Calculated properties

At the DFT-HSE06 level, tetragonal Tl₂ZnSnTe₄ [No. 121] shows a calculated smallest direct band-gap energy Eg,dir of 1.02 eV.
At the DFT-r2SCAN level, tetragonal Ba₂HfTiO₆ [No. 123] shows a compression modulus of 175 GPa.
According to DFT-r2SCAN, Li2ZnSnS4 [Pc] has a calculated density of 3.16 g cm⁻³, an E_compound − E_competing phases of -18 meV atom⁻¹ and an atomisation energy per atom of 3.52 eV/atom. In experiments on Li2ZnSnS4 (phase not stated), the density is 3.173 g/cm³ (calculated from X-ray cell).
At the vdW-DF-cx level, Rh5Cu [P4/mmm] shows a volume per atom of 13 A^3/atom.
According to Boltzmann equation in r2SCAN, with Si's mass set to 72.6, chalcopyrite ZnSiP2 [I-42d] (temperature: 300, mass of: Si, mass: 72.6) has an average lattice thermal conductivity at 300 K (BTE, r2SCAN) with the atomic mass of one element changed of 41.77 W/m-K, a r2SCAN Boltzmann-transport lattice thermal conductivity κl along the best-conducting direction at 300 K after mass substitution on one element of 42.24 W/m-K, a r2SCAN BTE phonon thermal conductivity κph in the direction of poorest heat conduction at 300 K, with one element assigned a different mass of 41.54 W/m-K, a r2SCAN-BTE phonon thermal conductivity anisotropy factor (highest/lowest direction) at 300 K after changing the atomic mass of one element of 1.02, a direction-averaged κL at 300 K without isotope scattering (r2SCAN phonon BTE, modified atomic mass for one element) of 43.73 W/m-K and a mean relative phonon linewidth at 300 K (BTE, r2SCAN, one element's mass changed) of 0.82 %.
According to Boltzmann equation in r2SCAN+U, CaMnO3 [Pnma] has a relative contribution of phonon coherences to the lattice thermal conductivity at 300 K (BTE, r2SCAN+U) of 7.56 % and a mean relative phonon linewidth at 300 K (BTE, r2SCAN+U) of 1.62 %.
According to anisotropic Eliashberg theory in r2SCAN, rhombohedral Y₄P₃ [No. 166] has a superconducting transition temperature from anisotropic Eliashberg theory in r2SCAN, including any correction for spin-orbit coupling of 0.0 K.
According to DFT-r2SCAN, monoclinic Cs₄HfO₄ [No. 14] has a G-modulus of 9 GPa and a tensile modulus of 25 GPa.
At the perturbation theory (r2SCAN) level, tetragonal Ca₃SnSe₄ [No. 123] shows an ε∞ (AMSET input) of 10.5.
According to PBEsol, with HSE06's band energies, ilmenite-type ZnGeO₃ has a weighted hole mobility μ(m*_DOS/me)^(3/2) of 120 cm²/(V s) and a basal-plane hole mobility (tetragonal, trigonal or hexagonal crystal) of 3 cm²/(V s).
At the r2SCAN+U level, monoclinic RbNa₂VO₄ [No. 11] shows a net magnetic moment μ of 0.0 μB/atom.
At the DFT-r2SCAN level, the (130) surface of CaCuGa4 [Cmcm] shows a WF of 4.2 eV.
According to Slack's formula on r2SCAN+U's elastic constants, TiV2O4 [Fd-3m] has a lattice thermal conductivity at 300 K from the Slack model of 5.6 W/m-K.
At the r2SCAN+rVV10 level, cubic LiSn [No. 227] shows a plasma frequency along the a axis of 4.90 eV, a plasma frequency ωp along b of 4.90 eV, a plasma energy along the c direction of 4.90 eV and a maximum directional plasma frequency ωp,max of 4.90 eV.
According to r2SCAN+rVV10, Gd2SnI2 [R-3m] has a G-modulus of 14 GPa and a tensile modulus of 35 GPa.
At the r2SCANh level, LiBi3O6 [P21/c] shows a net magnetic moment μ of 0.0 μB/atom.
According to DD-r2SCANH with spin-orbit coupling, trigonal GaAlN₂ [No. 156] has a calculated energy band gap of 5.0 eV.
According to DFT-r2SCAN, hexagonal SrErCd₄ [No. 191] (wavelength: 633, thickness: 10) has a b* of 3, a CIELAB chroma of 4, a planar-surface αs of 42 %, a luminous transmittance in daylight (10 nm film) of 36 %, a width of the photon-energy range with indefinite permittivity of 0.00 eV and a polarization-dependent reflectance difference (633 nm) of 6 points.
At the Boltzmann equation in PET-OMat, on a structure that the potential relaxed and DFT didn't level, orthorhombic Y₂GaTe [No. 63] (temperature: 300) (remark: without scattering by electrons or spins; metallic, and in good metals electrons carry most of the heat; the lattice part leaves out scattering by electrons, so may be too high) shows an isotropic average of the lattice thermal conductivity κl at 300 K from MLP-based BTE calculations of 7.60 W/m-K, a MLIP-BTE lattice thermal conductivity κL in the best-conducting direction at 300 K of 10.11 W/m-K, a smallest eigenvalue of κ_lat (ML potential, phonon BTE, T = 300 K) of 3.49 W/m-K, a ratio of largest to smallest principal lattice thermal conductivity at 300 K from the phonon Boltzmann equation with a machine-learnt potential of 2.90, an isotopically pure mean κL at 300 K (MLIP, BTE) of 7.75 W/m-K and a MLIP lattice thermal conductivity in the a direction at 300 K from the phonon BTE of 10.11 W/m-K.
According to r2SCAN+rVV10, the (210) surface of Rb2HgAsBr6 [Fm-3m] (remark: perhaps lowered by a distortion) has a surface energy σ of 0.1 J/m2.
At the Boltzmann equation in the hybrid HSE06, with S's mass set to 16 level, cubic Zn₄Se₃S [No. 215] (temperature: 300, grain: 20, mass of: S, mass: 16.0) shows an average κL at 300 K (HSE06 BTE, one element's mass modified) of 16.32 W/m-K, a largest principal value of the HSE06 BTE lattice thermal conductivity tensor at 300 K after mass substitution on one element of 16.32 W/m-K, a phonon thermal conductivity κph in the lowest-κ direction at 300 K, from the Boltzmann equation with the HSE06 hybrid functional and a modified mass for one element of 16.32 W/m-K, a ratio of maximum to minimum directional lattice thermal conductivity at 300 K from the Boltzmann transport equation with HSE06 and a modified atomic mass for one element of 1.00, an average isotopically pure lattice thermal conductivity at 300 K (BTE, HSE06, atomic mass of one element changed) of 17.28 W/m-K and a phonon ⟨Γ/ω⟩ at 300 K (HSE06, BTE, modified mass for one element) of 0.84 %.
At the DFT-r2SCAN level, triclinic V₈O₁₅ [No. 2] shows a calculated density of 4.71 g cm⁻³, an E_compound − E_competing phases of 1 meV atom⁻¹, an atomisation energy per atom of 6.13 eV/atom and a DOS at EF of 0.27 per eV per atom.
At the HSEsol level, hexagonal LaAgF₄ [No. 174] shows a net magnetic moment μ of 0.0 μB/atom.
At the DFT-r2SCAN level, the (101̄0) 2H-AgGaO₂ surface shows a surface energy σ of 0.8 J/m2.
At the DFT-HSE06 level, monoclinic AgCdInS₃ [No. 8] shows a calculated energy band gap of 1.2 eV.
At the DFT-HSE06 level, monoclinic Sr₃UO₆ [No. 14] shows a BTE-calculated κ_latt in the direction of easiest heat flow at 300 K (DFT-HSE06) of 1.55 W/m-K.
At the DFT-HSE06 level, tetragonal AgPN₂ [No. 122] shows a calculated energy band gap of 3.4 eV.
At the DFT-r2SCAN level, the (1 2 1) orthorhombic MgSnO₃ surface [No. 62] shows a surface energy σ of 1.6 J/m2.
According to DFT-r2SCAN, orthorhombic CaYO(BO₃) [No. 62] has a compression modulus of 102 GPa.
At the r2SCAN, from the Fermi surface level, Y3InC [Pm-3m] shows a ⟨ωp⟩ of 0.72 eV.
According to Boltzmann equation in r2SCAN, with Sr's mass set to 40.1, trigonal SrSiTeO₆ [No. 149] (temperature: 300, mass of: Sr, mass: 40.1) has a coherence fraction κC/(κP + κC) at 300 K from r2SCAN BTE calculations with one element's mass modified of 1.38 %, a four-phonon contribution to the total scattering rate of heat-carrying phonons at 300 K with one element's mass modified (BTE, r2SCAN) of 3.0 %, a mean free path Λ50 at which the normalized cumulative κ_lat reaches 0.5 (r²SCAN BTE, one element's mass modified, T = 300 K) of 43.6 nm, a BTE-calculated LTC along the a axis at 300 K using r2SCAN with one element assigned a different mass of 15.65 W/m-K, a κl,b (300 K, BTE, r2SCAN, mass substitution on one element) of 15.65 W/m-K and a c-axis lattice thermal conductivity at 300 K from the Boltzmann transport equation in r2SCAN with the atomic mass of one element altered of 6.03 W/m-K.
At the DFT-r2SCAN level, tetragonal Sr₂NiWO₆ [No. 87] shows a largest local moment of 1.66 Bohr magnetons, a magnetisation μ0M of 0.00 T and a FM stabilisation energy against the most favourable competing order of -24 meV per magnetic atom. When Sr2NiWO6 (I4/m) is measured, the ordered moment is 1.9 μB (for Ni, give or take 0.2, at 1.5 K, by neutron diffraction, on a powder).